[PBE] O6 Pb2 Sb1 V1 in Amm2, No. 38: lattice constant a = 7.657 Å, lattice constant b = 6.237 Å, lattice constant c = 8.124 Å, density = 5.847 g/cm³, mean distance to the nearest neighbour = 1.938 Å
[PET-OMAD-S (machine-learned potential)] C2 Ta1 Zr1 in Pmmm, No. 47: volume = 12.3 Å³ per atom
[GW (G0W0 from PBE)] Be1 O2 Zn1 in P3m1, No. 156, +1.5% biaxial strain in the (0001) plane: calculated band gap = 4.11 eV
[MACE-MPA-0 (machine-learned potential)] ordered Sn0.25Si0.75O2 in Pmmm, No. 47: shear modulus (Hill average) = 154.0 GPa, Young's modulus (Hill average) = 382.0 GPa
[GFN1-xTB (tight binding)] C4 Hf1 Si3 in P3m1, No. 156, at 10 GPa (remark: doubtful): hole mass (harmonic mean over directions) = 3.596 m_e
[r2SCAN+D3(BJ)] SnSTe in P3m1, +2% uniaxial strain along [0001]: lattice constant a = 3.876 Å, lattice constant c = 25.57 Å, density = 5.557 g/cm³, mean distance to the nearest neighbour = 2.747 Å, shortest distance from S to its first shell of neighbours = 2.630 Å, longest distance from S to its first shell of neighbours = 2.649 Å
[SevenNet-l3i5 (machine-learned potential)] ordered CdTe0.75Se0.25 in P-43m, No. 215, -1% biaxial strain in the (111) plane: energy relative to the unstrained cell = 1.409 meV/atom, mean in-plane stress, positive in tension = -0.654 GPa
[r2SCAN] Pb3Ga5 in C222, on the lattice of Pb3Sn5 (remark: doubtful: a control may not isolate what it is meant to, or may not be quite as described): density of states within about 0.2 eV of the Fermi level = 0.510 states/eV per atom
[HSE06@PBE] Ta2O5 in Pbam: calculated band gap = 4.82 eV; vs experiment: Ta2O5 (phase not stated): band gap = 4.2 eV (300 K)
[SevenNet-0 (machine-learned potential)] Hf1 O6 Sr2 Zr1 in P4/mmm, No. 123: volume = 14.5 Å³ per atom
[PBEsol] Co1 Ge1 Ni1 Si1 in Pmc21, No. 26, -3% uniaxial strain along [100]: longest distance from Co to its first shell of neighbours = 2.374 Å, mean transverse strain = 1.232 %
[PET-OMAD-S+D3(BJ) (machine-learned potential)] O2 Si1 in I41/amd, No. 141: volume = 8.5 Å³ per atom; vs experiment: O2 Si1 (P3221): volume = 12.56 Å³/atom (diffraction)
[PET-OMat-S (machine-learned potential)] Al1 Ni3 Zn2 in P4/mmm, No. 123: volume = 12.0 Å³ per atom
[PBEsol] ScVAs2 in R-3m, -1.6% biaxial strain in the (0001) plane: strain normal to the (0001) plane = 1.606 %
[PBE] CoNiSi2As2 in R3m, +2.4% shear strain between [1-100] and [11-20]: mean distance to the nearest neighbour = 2.385 Å, shortest distance from Si to its first shell of neighbours = 2.336 Å, longest distance from Si to its first shell of neighbours = 2.917 Å
[PBEsol] Ga1 Ni2 Ru1 in Fm-3m, No. 225: volume = 12.0 Å³ per atom
[LDA] Ga3As2P in P3m1: volume = 21.2 Å³ per atom
[GFN1-xTB (tight binding)] 6H-SiC in P63mc, started as P63mc: energy relative to the P3m1 structure = 2.01 meV/atom
[PET-OMAD-S (machine-learned potential)] Al1 In2 O6 Sc1 in R3, No. 146, -1.5% uniaxial strain along [0001]: volume = 11.1 Å³ per atom
[PBE] ordered Sc0.8Ga0.2N in C2/m, No. 12: formation energy = -1.48 eV per atom
[RPBE] Sr2RuBiO6 in Fm-3m (remark: not the ground state): largest spin moment on one atom = 1.929 μB
[rev-vdW-DF2] C4 Ge1 Sn1 Ta4 in P3m1, No. 156, +2.25% shear strain between [11-20] and [1-100]: density of states within about 0.2 eV of the Fermi level = 0.307 states/eV per atom
[PBEsol] Hf2N in P42/mnm: formation energy = -1.39 eV per atom
[r2SCAN] hcp Mg in P63/mmc, at 1 GPa (remark: doubtful): mean Fermi velocity = 9.210 10⁵ m/s